Computed values

PBEsol gives monoclinic MgNiTe4 (#14) a minimum distance between any two atoms of 2.550 Å. r2SCAN predicts that a (11-20)-oriented trigonal CoNiCu surface (#156) (thickness t = 4.9 Å) has a density of states within about 0.2 eV of the Fermi energy of 0.842 states/eV per atom, a spin polarization near the Fermi level of -59.03 % and a largest local spin magnetic moment μ_spin of 2.023 Bohr magnetons. PBE predicts that Zn at the Ga position (ZnGa) (site 3 of 5) in monoclinic Ga5AlN6 (#8) (20% Zn-doped) has a unit-cell parameter a of 16.68 Å, a b-axis lattice constant of 3.194 Å, a c-axis lattice parameter of 5.254 Å, an average distance from the dopant site to its 4 nearest neighbors of 2.026 Å and a relative change in mean atomic volume of 0.812 %. r2SCAN gives hexagonal dicalcium stannide (Ca2Sn) (#194) a density of states within about 0.4 eV of the Fermi energy of 0.110 states/eV per atom. WC predicts that a (010)-oriented monoclinic FeCo2Pt3 surface (#12) (thickness t = 7.6 Å) has a magnetic moment per atom of 1.4 μ_B/atom. LDA gives a 2D slab of monoclinic Ga6TeSe3S2 (#8) (3-layer) (remark: doubtful) an ionization potential (IP) of 5.7 eV. PBEsol predicts that a (10-10)-oriented WZ indium phosphide surface (thickness t = 7.3 Å) has a theoretical band gap of 1.2 eV. Measurements on InP (P63mc) find a band gap of 1.42 eV (nanostructure, 300 K, photoluminescence). MACE-MPA-0 (machine-learned potential) gives a neutral Ga vacancy (next to 1 As and 3 P) in Ga2PAs (R3m) (32-atom cell, from the pure elements) a ΔEf of 2.8 eV. SevenNet-l3i5 (machine-learned potential) predicts that I substituting for S (next to 3 W) in WMoS4 (P-6m2) (1 in 16) (remark: doubtful: it includes the strain energy of another functional's geometry) has a substitutional energy of 1.6 eV. BLYP gives the (110) surface of HfWCo (Fmmm) (4.3 Å film) a density of states within about 0.2 eV of the Fermi energy of 1.315 states/eV per atom. HSEsol gives a (11-20)-oriented trigonal ordered Sn0.25Si0.75 surface (#156) (d_slab = 8.0 Å, hydrogen termination) a theoretical minimum direct band gap of 2.497 eV. PBE gives rutile-type iridium oxide a density of states within about 0.4 eV of the Fermi energy of 0.497 states/eV per atom. PBE+D3 predicts that the (11-20) surface of Ga3AlAs2Sb2 (P3m1) (8.4 Å film) (remark: doubtful: it includes the strain energy of another functional's geometry) has a specific surface energy of 0.6 J m-2. PBEsol predicts that a (100) slab of ordered In0.5Ga0.5As (thickness ≈ 12 Å, indexed as {11-20} in the underlying hexagonal cell) has a unit-cell parameter a of 6.803 Å, a b-axis lattice constant of 7.207 Å, a mean NN distance of 2.485 Å and a separation of the outermost nuclei along the surface normal of 11.11 Å. LDA gives a neutral interstitial H atom (H_i) in hcp lithium (#194) (48-atom supercell) a density of states within about 0.4 eV of the Fermi energy of 0.441 states/eV per atom. PBEsol gives tetragonal VFe3N (#123) (remark: doubtful) a mean atomic volume of 10 Å³/atom. GFN1-xTB (tight binding) gives cubic Ge7C (#215) an incompressibility of 84 GPa. PBEsol predicts that β-lead fluoride has a Voigt–Reuss–Hill shear modulus of 24.08 GPa, a Hill Young's modulus EH of 65.47 GPa, a second-order elastic constant C11 of 113.2 GPa, a second-order elastic constant C12 of 59.64 GPa, a second-order elastic constant C44 of 22.44 GPa and a Poisson's ratio (Hill) of 0.359. Experiment gives it a shear modulus of 22.7 GPa (β), a Young's modulus of 60.6 GPa (β), a C11 of 88.8 GPa (fluorite, single crystal), a C12 of 47.2 GPa (fluorite, single crystal), a C44 of 24.54 GPa (fluorite, single crystal) and a Poisson's ratio of 0.333 (fluorite, single crystal, 300 K, Hill average of single-crystal constants, ultrasonic pulse). PBE predicts that cubic Ge5C3 (#215) has a Voigt–Reuss–Hill shear modulus of 93.13 GPa, a Hill Young's modulus EH of 223.6 GPa, a second-order elastic constant C11 of 218.8 GPa, a second-order elastic constant C12 of 77.02 GPa, a second-order elastic constant C44 of 111.8 GPa and a frequency of the highest optical mode at Γ in the computed cell of 592.8 cm^-1. PBEsol gives the (11-20) surface of PbSnSeTe (R3m) (8.8 Å film) a theoretical band gap of 0.7 eV. PBEsol predicts that a neutral interstitial N atom (N_i) in CaF2-type cobalt disilicide (24-atom supercell) has a largest atomic shift in the host crystal of 0.341 Å. PBE+D3(BJ) predicts that the (11-20) surface of Ga2AuBi3 (P6/mmm) (10.9 Å film) (remark: doubtful: it includes the strain energy of another functional's geometry) has a specific surface energy of 0.5 J m-2. r2SCAN gives GaAl4N5 (R3m) a theoretical max. energy gap near EF of 3.477 eV and a theoretical energy of the lowest unoccupied state relative to the highest occupied state of 3.477 eV. revPBE predicts that F at the C position (FC) (next to 4 Mo and 2 W) in orthorhombic WMoC (#30) (25% F-doped) has a density of states within about 0.4 eV of the Fermi energy of 0.631 states/eV per atom. PBE gives a (10-10)-oriented rhombohedral NiFe surface (#166) (thickness t = 5.7 Å) a magnetic moment per atom of 1.7 μ_B/atom. PBEsol predicts that cubic ordered BaZr0.5Ti0.5O3 (#225) has a mean atomic volume of 14 Å³/atom. PBE+D3(BJ) predicts that a 2D slab of monoclinic NbW2S3Se3 (#8) (1-layer-thick film) (remark: doubtful) has a work function φ of 5.5 eV. PBEsol predicts that Sc3In2GaN6 (C2/m) has a theoretical density of 6.322 g/cm³, a mean NN distance of 2.212 Å, a unit-cell parameter a of 5.553 Å, a b-axis lattice constant of 9.625 Å, a c-axis lattice parameter of 5.417 Å and a conventional unit cell angle β of 109.9 degrees. PBE+D3(BJ) predicts that a neutral S-site vacancy (VS) in tetragonal germanium disulfide (GeS2) (#122) (24-atom host supercell, Ge-rich regime) (remark: doubtful: it relaxed to a cell whose proportions differ from the given one's by over 8%) has a ΔEf of 1.0 eV. PBEsol predicts that PdInSn2 (P-3m1) has an E_form of -0.3 eV/atom. r2SCAN+D4+SOC predicts that a (11-20) slab of zinc selenide (ZnSe) (about 8 Å thick, with sulfur in place of the outermost selenium) has a theoretical band gap of 2.6 eV. PBEsol predicts that monoclinic ordered CuIn0.5Al0.5O2 (#12) has an incompressibility of 161 GPa.